Simulation summary

compound  space group  case  functional  remark  result  observed
Be2TaVC2  P-6m2  +1.5% biaxial strain in the (10-10) plane  r2SCAN  -  density of states within about 0.2 eV of the Fermi level 0.466 states/eV per atom  -
gamma-Si3N4  -  under biaxial strain of -0.8% in the (110) plane  HSE06@PBE  -  computed smallest direct gap 4.692 eV  unstrained Si3N4 (γ, spinel, Fd-3m): band gap = 5.05 eV (direct)
Sr2TiBiO6  P4/mmm  -  SevenNet-0 (machine-learned potential)  -  bulk modulus 125 GPa  -
SrBeTiPb2  P4/nmm  under biaxial strain of +1.5% in the (001) plane, other dimensions fixed  PBE  doubtful  net moment 0.3 μB per atom  -
cubic CaHfO3  -  P = 8 GPa  PBE  doubtful  hole mass (harmonic mean over directions) 1.266 m_e  -
TiMo7  P2/m  -  PBE  -  lattice constant a 2.750 Å; lattice constant b 8.918 Å; lattice constant c 5.231 Å; density 9.458 g/cm³; mean distance to the nearest neighbour 2.723 Å; β of the conventional cell 100.0 °  -
IrTe2  P-3m1  -  r2SCAN+rVV10  doubtful: it includes the strain energy of another functional's geometry  energy of formation -0.3 eV per atom  -
SrMn3Sn4O12  Im-3  -  PBE+U  -  lattice constant a 7.943 Å  -
LaOH  Fddd  -  r2SCAN+SOC  -  mean electron mass 0.57 electron masses  -
WMoCo6  P-6m2  under biaxial strain of -0.5% in the (0001) plane  LDA  -  density of states within about 0.2 eV of the Fermi level 0.988 states/eV per atom; spin polarisation near the Fermi level 0.34 %; largest spin moment on one atom 0.161 μB  -
CaF2-type NiSi2  -  -  PBE  -  volume 13 Å³ per atom  volume = 13.17 Å³/atom (diffraction)
HfNbSi2  Immm  -  PBEsol  -  density of states within about 0.2 eV of the Fermi level 0.401 states/eV per atom; mean Fermi velocity 6.305 10⁵ m/s  -
V2SSeTe2  Cm  -  LDA  -  net moment 0.2 μB per atom  -
NiCuAl  I4mm  -  PBEsol  -  resistivity times mean free path, ρλ (in the basal plane) 7.194 10⁻¹⁶ Ω m²; resistivity times mean free path, ρλ (along c) 7.737 10⁻¹⁶ Ω m²  -
Ruddlesden–Popper Sr3Ru2O7  I4/mmm  -  r2SCAN  -  density of states within about 0.4 eV of the Fermi level 0.236 states/eV per atom; spin polarisation near the Fermi level -73.63 %; largest spin moment on one atom 1.489 μB  -
Sn3Ge5  Pmm2  -  LAK  doubtful: it includes the strain energy of another functional's geometry  energy of formation 0.1 eV per atom  -
CuPt-ordered InAlP2  R3m  -  PET-OMat-S (machine-learned potential)  -  energy of formation -0.4 eV per atom  -
AgCuCo  I4mm  P = 3 GPa  EAM (force field)  -  volume 13 Å³ per atom  -
MgZnO2  P4/mmm  +3% biaxial strain in the (001) plane, other dimensions held  LDA+U  -  lowest optical phonon at the zone centre (negative if imaginary) 163.3 cm⁻¹  -
Hf2GeSiO8  C2/m  -  r2SCAN  -  density 7.735 g/cm³; mean distance to the nearest neighbour 1.865 Å; lattice constant a 9.146 Å; lattice constant b 5.995 Å; lattice constant c 4.588 Å; β of the conventional cell 91.31 °  -
TeMoO6  P4/mmm  -  PBE  doubtful  density of states within about 0.2 eV of the Fermi level 0.113 states/eV per atom  -
TiBr3  -  2D slab, uniaxial ε = -1.5% along the shortest lattice translation  PBEsol  -  net moment 0.2 μB per atom  -
rutile HfO2  -  -  SCAN  doubtful: it includes the strain energy of another functional's geometry  energy of formation -3.9 eV per atom  HfO2 (monoclinic, P21/c): formation enthalpy = -1117.6 kJ/mol (298 K, combustion calorimetry)
1T-PtTe2  -  under biaxial strain of +2% in the (10-10) plane  rev-vdW-DF2  -  volume 27 Å³ per atom  unstrained PtTe2 (P-3m1): volume = 24.43 Å³/atom (diffraction)
RuCo3Si8  R-3m  P = 6 GPa  PBEsol  -  density of states within about 0.4 eV of the Fermi level 0.336 states/eV per atom  -
CsCl-type CaTl  -  sheared by +1.12% between the [001] and [110] axes  r2SCAN  -  density of states within about 0.2 eV of the Fermi level 0.451 states/eV per atom; mean Fermi velocity 10.01 10⁵ m/s; energy relative to the unstrained cell 0.365 meV/atom; shear stress 0.363 GPa  -
W4SSe7  P3m1  -2.4% biaxial strain in the (0001) plane  PBE+D3(BJ)  -  lattice constant a 3.186 Å; lattice constant c 25.66 Å; density 9.724 g/cm³; mean distance to the nearest neighbour 2.502 Å; shortest distance from Se to its first shell of neighbours 2.520 Å; longest distance from Se to its first shell of neighbours 2.527 Å  -
IrCu2Al3  Cmmm  under biaxial strain of +3.6% in the (001) plane  r2SCAN  -  longest distance from Al to its first shell of neighbours 3.082 Å; strain normal to the (001) plane -3.537 %  -
Y6ScInN8  P2/m  under biaxial strain of +1% in the (001) plane, other dimensions fixed  WC  -  computed smallest direct gap 0.458 eV  -
Bi4NO4Br  C2/m  -3% strain applied along the [010] axis  PBE  -  energy relative to the unstrained cell 6.427 meV/atom; uniaxial stress, positive in tension -3.504 GPa  -
SnSi4C5  I-4m2  -  PBE  -  mean electron mass 0.30 electron masses  -
NbPCl  P-6m2  -  PBE+D3(BJ)  -  lattice constant a 3.126 Å; lattice constant c 12.72 Å; density 4.915 g/cm³; mean distance to the nearest neighbour 2.529 Å  -